GeSSe (space group P3m1, #156)
functional: r2SCAN+D3(BJ)
theoretical band gap: 0.0 eV

Mg2Cd3S5 (space group R-3m), -2% biaxial strain in the (10-10) plane
functional: SCAN0
theoretical band gap: 3.0 eV

Rb3YBr6 (space group R-3, #148), fixed Rb3ScBr6 cell
functional: hybrid DFT (HSE06)
theoretical band gap: 5.7 eV

KCN (potassium cyanide) (space group Pmmn, #59)
functional: DD-r2SCANH
theoretical band gap: 10.2 eV

MgS (space group R3m)
functional: r2SCAN+D3(BJ)-ATM
theoretical band gap: 4.2 eV

RbYS2 (space group P63/mmc, #194)
functional: r2SCAN50+SOC
theoretical band gap: 5.8 eV
expt.: RbYS2 (R-3m): optical gap = 4.04 eV (at room temperature, from photoluminescence excitation spectra, on an Eu-doped single crystal)

ScGeSbTe4 (space group R3m, #160), biaxially strained by +1.5% in the (0001) plane
functional: DFT (LDA)
theoretical band gap: 0.0 eV

GaAl2As3 (space group C2221, #20)
functional: GW (G0W0 from r2SCAN)
theoretical band gap: 2.0 eV

RbClF2 (space group C2/m, #12), fixed CsClF2 cell
functional: DFT (r2SCAN)
theoretical band gap: 4.1 eV

Si2N2O (space group Cmc21), -1.6% biaxial strain in the (100) plane
functional: WC
theoretical band gap: 5.3 eV

Ca2SeH2 (space group P-3m1, #164)
functional: PBE0-1/3
theoretical band gap: 3.5 eV

AcLu3O4Se2 (space group Cm, #8)
functional: HSE12s
theoretical band gap: 2.9 eV

SrCaGa (space group P4/nmm, #129)
functional: HSEsol
theoretical band gap: 0.0 eV

Sr2GeO4 (strontium orthogermanate) (space group P21/c, #14)
functional: AM05
theoretical band gap: 3.8 eV

In2Al3As5 (space group I-4m2, #119)
functional: r2SCAN0
theoretical band gap: 2.6 eV

α-carbon monoxide, at p = 1 GPa
functional: RS-DDH
theoretical band gap: 11.3 eV